Simulation summary

Compound; Space group; Case; Method; Result; experiment
CaAgSe2; P1, #1; -; r2SCAN; theoretical bandgap energy 0.0 eV; -
Cs2UO4; I4/mmm, #139; -; r²SCAN, from the elastic constants; "vL (polycrystal) 3.49 km s⁻¹; transverse elastic wave velocity vt of the polycrystalline material 1.93 km s⁻¹; Debye temperature θD calculated from elastic constants 216 K"; -
Y2Cu2O5; Pna21; -; r²SCAN+U; mean atomic volume 13 A^3/atom; volume = 13.05 Å³/atom (diffraction)
PtTiTe4; P2/m, #10; -; r2SCAN; mean atomic volume 29 A^3/atom; -
YV4O8; P2_1/c, #14; -; r2SCAN; "max. atomic moment 1.41 μ_B; volume magnetization μ0M 0.58 T; Fermi-level spin polarization magnitude 100 %; energy advantage of parallel spin alignment over the best alternative arrangement 17 meV per magnetic atom"; -
Al2Ge2O7; P-1, #2; (-143)-oriented surface; r2SCAN; surface energy 1.3 J m-2; -
Cs2NiAs2; Cmcm, #63; (010)-oriented surface, spin-unpolarized; r2SCAN; E_vac − E_VBM 1.3 eV; -
Mn2Co4Si; R-3m; (10-14) surface; r2SCAN; surface energy 2.1 J m-2; -